Formula & Symmetry & Functional & Result & expt. \\
\hline
spinel CdFe2O4 & Fd-3m & vdW-DF3-opt2 & unit-cell parameter a 8.697 angstrom & a = 8.674 Å (cubic spinel, ceramic, 298 K, XRD) \\
MoPt & Pmma & vdW-DF2 & average volume per atom 16.7 Å^3/atom & - \\
Sr$_{3}$Cr$_{2}$O$_{8}$ & R$\bar{3}$m & DFT-HSE06 & theoretical direct band gap 2.35 eV & - \\
La$_{3}$CuGeSe$_{7}$ & P6$_{3}$ & optB86b-vdW & formation energy per atom -1.45 eV per atom & - \\
Na$_{3}$Li(SO$_{4}$)$_{2}$·6H$_{2}$O & R3c & rev-vdW-DF2 & unit-cell parameter a 8.419 angstrom; c-axis lattice parameter 30.209 angstrom & a = 8.44, c = 30.19 Å \\
α-BeBr$_{2}$ & - & DFT-r2SCAN & formation energy per atom -1.16 eV per atom & formation enthalpy -353.5 kJ/mol, or -1.221 eV/atom (298.15 K) \\
full-Heusler Cu$_{2}$MnIn & - & rev-vdW-DF2 & Mn spin magnetic moment m$_{s}$ 3.57 μB & - \\
tolbachite (CuCl$_{2}$) & - & rVV10 & theoretical band gap 0.55 eV & - \\
rutile CrO2 & P42/mnm & r2SCAN+U & Cr spin magnetic moment m$_{s}$ 1.91 μB & - \\
fangite (Tl$_{3}$AsS$_{4}$) & - & HSEsol & theoretical direct band gap 2.27 eV & band gap 1.8 eV \\
cubic CeO$_{2}$ & - & MS2 & average volume per atom 13.2 Å^3/atom & volume 13.20 Å³/atom (diffraction) \\
Bi4Si3O12 & I-43d & HSEsol & bulk modulus 66 GPa & - \\